Computed values

WC gives ordered Ge$_{0.25}$Si$_{0.75}$ [P3m1] (-2.4% equibiaxial strain in (0001)) an E$_{strain}$ of 16.84 meV per atom and a direction-averaged in-plane stress σ$_{ip}$ (positive for tension) of -5.590 GPa.
DFT-r2SCAN gives ordered Cd$_{0.5}$Zn$_{0.5}$S$_{0.5}$Se$_{0.5}$ [P3m1] (remark: without LO-TO splitting) a top zone-centre optical mode of 325 1/cm.
DFT-HSE06 predicts that Cu$_{2}$HgSiSSe$_{3}$ [Cm] has a volume of 21.9 A^3/atom.
PET-OMat-S (machine-learned potential) gives Zr$_{2}$BTe [R$\bar{3}$m] a volume of 19.5 A^3/atom.
MACE-MPA-0 (machine-learned potential) predicts that ZrNbCO [P4/mmm] has a bulk modulus of 295 GPa.
DFT-HSE06 gives AuInTe4 [C2/m] (+3% biaxial strain in the (001) plane) (remark: doubtful: the cell's symmetry or starting geometry may have kept it from a lower structure; without LO-TO splitting) a top zone-centre optical mode of 137 1/cm.
PET-MAD-S 1.6 (machine-learned potential) gives Sc2PtGa3 [P3m1] an E$_{form}$ of -0.90 eV atom⁻¹.
SCAN gives AgCuAl$_{2}$Te$_{4}$ [I$\bar{4}$2m] a volume of 28.5 A^3/atom.
PET-OMAD-S (machine-learned potential) gives MgGeBi$_{2}$ [I$\bar{4}$2d] an E$_{form}$ of 0.11 eV atom⁻¹.
HISS+SOC predicts that tetragonal BaTiO$_{3}$ has a calculated VBM–CBM gap of 4.03 eV. As measured, it has a band gap of 3.2 eV.
DFT-PBEsol predicts that Bi2AlGaO6 (bismuth aluminum gallium oxide) [Cm, No. 8] has a direction-averaged hole mass m$_{h}$ (harmonic mean) of 0.708 m_0 and a maximum phonon frequency at Γ (simulation cell) of 726.0 1/cm.
MACE-MPA-0 (machine-learned potential) gives AgErTe2 [R-3m] an elastic stiffness coefficient c$_{44}$ of 2.93 GPa and a Poisson's ratio (Voigt–Reuss–Hill average) of 0.400.
PBEsol+U gives AuCu2VSe4 [P-42m] (remark: without LO-TO splitting) a top zone-centre optical mode of 336 1/cm.
DFT-PBEsol gives HgPbSe [P3m1] (on the lattice of HgSnSe) a DOS within ~0.2 eV of E$_{F}$ of 0.209 states/eV per atom and an average electron speed at the Fermi level of 7.631 10⁵ m/s.
SCAN+rVV10 predicts that ZrAuZn$_{2}$ [Fm$\bar{3}$m] has an E$_{form}$ of -0.40 eV atom⁻¹.
DFT-r2SCAN gives Al$_{3}$AsSb$_{2}$ [P3m1] an E$_{form}$ of -0.34 eV atom⁻¹.
HISS predicts that BaGe$_{2}$ [P$\bar{3}$m1] (in the unit cell of BaSi$_{2}$) (remark: without LO-TO splitting) has a top zone-centre optical mode of 267 1/cm.
DFT-HSE06 gives Sc$_{6}$CoNi$_{3}$Zn$_{2}$ [I4mm] a volume of 16.6 A^3/atom.
PET-OMat-S (machine-learned potential) gives Mg$_{3}$Zr$_{2}$Ru [P4/mmm] a lowest optical-branch frequency at the BZ center (negative for an imaginary mode) of 50.19 1/cm.
PET-OMAD-S (machine-learned potential) predicts that Ta$_{3}$AlC$_{2}$ [P6$_{3}$/mmc] (+1% strain applied along the [0001] axis) has a volume of 13.1 A^3/atom. As measured, unstrained Ta3AlC2 (P63/mmc) has a volume of 13.18 Å³/atom (293 K, diffraction).
DFT-r2SCAN predicts that La$_{2}$PdIrIn$_{4}$ [Amm2] has a unit-cell parameter a of 7.833 Å, a b of 4.559 Å, a c of 10.57 Å, a volumetric mass density of 9.114 g/cc and a mean nearest-neighbour (NN) spacing of 2.844 Å.
DFT-PBEsol predicts that MgCdHgTe$_{3}$ [P$\bar{4}$m2] has a direction-averaged hole mass m$_{h}$ (harmonic mean) of 0.163 m_0, a VRH shear modulus G of 13.13 GPa, a Young's modulus E in the Hill approximation of 35.48 GPa, an elastic stiffness coefficient c$_{11}$ of 62.01 GPa and an elastic stiffness coefficient c$_{12}$ of 23.68 GPa.
DFT-r2SCAN gives Li$_{2}$HfZn$_{2}$In [I4/mmm] a volume of 16.7 A^3/atom.
vdW-DF-cx gives NaAsS$_{2}$ [R$\bar{3}$m] an elastic stiffness coefficient c$_{33}$ of 74.29 GPa, an elastic stiffness coefficient c$_{44}$ of 30.89 GPa, a Poisson's ratio (Voigt–Reuss–Hill average) of 0.228, a longitudinal sound velocity v$_{l}$ (polycrystalline) of 5.295 km/s, a v$_{t}$ (polycrystal) of 3.141 km/s and a θ$_{D}$^el of 377.7 K.